First-principles data

compound	space group	case	functional	remark	result	observed
Al2O3	R-3m, #166	-	PBE	doubtful	c 12.49 Å	-
10H-ZnS	P63mc, #186	+0.8% isotropic strain within the (10-10) plane	PBEsol	-	c 31.20 Å; ρ 4.167 g/cm³; mean nearest-neighbour distance 2.323 Å; shortest bond length from Zn to its first coordination sphere 2.323 Å; maximum distance from Zn to its first-shell neighbors 2.335 Å; strain perpendicular to the (10-10) plane -0.644 %	unstrained ZnS (phase not stated): density 4.11 g/cm³; unstrained ZnS (wurtzite 10H, P63mc): a = 3.824, c = 31.2 Å
benitoite-type BaTiSi3O9	-	-1% isotropic strain within the (10-10) plane	r²SCAN	-	c 9.710 Å; ρ 3.695 g/cm³; mean nearest-neighbour distance 1.717 Å; shortest bond length from Ba to its first coordination sphere 2.740 Å; maximum distance from Ba to its first-shell neighbors 2.765 Å; strain perpendicular to the (10-10) plane 0.781 %	unstrained BaTiSi3O9 (benitoite, P-6c2): a = 6.61, c = 9.72 Å, density 3.6 g/cm³
Pt2Si	P63/mmc, #194	at 12 GPa	PBE	doubtful	c 5.956 Å	-
MnO	Pmc21	-	PBEsol	doubtful	c 5.508 Å	-
Mg2Pb3As3	P4mm, #99	-	PBEsol	doubtful	c 7.531 Å	-
La2SSe2	P-6m2	-2.4% biaxial strain in the (10-10) plane	PBE	-	c 9.211 Å; ρ 4.533 g/cm³; mean nearest-neighbour distance 2.887 Å; shortest bond length from S to its first coordination sphere 2.675 Å; maximum distance from S to its first-shell neighbors 2.684 Å; strain perpendicular to the (10-10) plane 2.466 %	-
CuAlGeSe4	I-4, #82	-2% isotropic strain within the (100) plane	PBEsol	-	c 10.44 Å; ρ 5.108 g/cm³; mean nearest-neighbour distance 2.395 Å; shortest bond length from Ge to its first coordination sphere 2.390 Å; maximum distance from Ge to its first-shell neighbors 2.396 Å; strain perpendicular to the (100) plane 1.979 %	unstrained CuAlGeSe4 (I-4): a = 5.565, c = 10.682 Å (295 K, powder X-ray diffraction); unstrained CuAlGeSe4 (tetragonal): density 4.75 g/cm³
ordered LiTa0.5Nb0.5O3	R-3, #148	-4.5% isotropic strain within the (11-20) plane	PBE	-	c 13.23 Å; ρ 6.268 g/cm³; mean nearest-neighbour distance 1.927 Å; shortest bond length from Ta to its first coordination sphere 1.954 Å; maximum distance from Ta to its first-shell neighbors 1.994 Å; strain perpendicular to the (11-20) plane 2.674 %	-
CaCdC2O6	R-3	+0.5% biaxial strain in the (10-10) plane	PBEsol	-	c 16.57 Å; ρ 3.804 g/cm³; mean nearest-neighbour distance 1.500 Å; shortest bond length from Ca to its first coordination sphere 2.344 Å; maximum distance from Ca to its first-shell neighbors 2.350 Å; strain perpendicular to the (10-10) plane -0.489 %	-
ordered InSe0.5S0.5	P-6m2, #187	uniaxially strained by -0.5% along [11-20]	PBE+D3(BJ)	-	c 16.50 Å; ρ 5.079 g/cm³; mean nearest-neighbour distance 2.595 Å; shortest bond length from S to its first coordination sphere 2.550 Å; maximum distance from S to its first-shell neighbors 2.553 Å; mean transverse strain ε_trans 0.132 %	-
KAu5	P6/mmm	-	r²SCAN	doubtful	c 4.508 Å	a = 5.663, c = 4.483 Å (diffraction)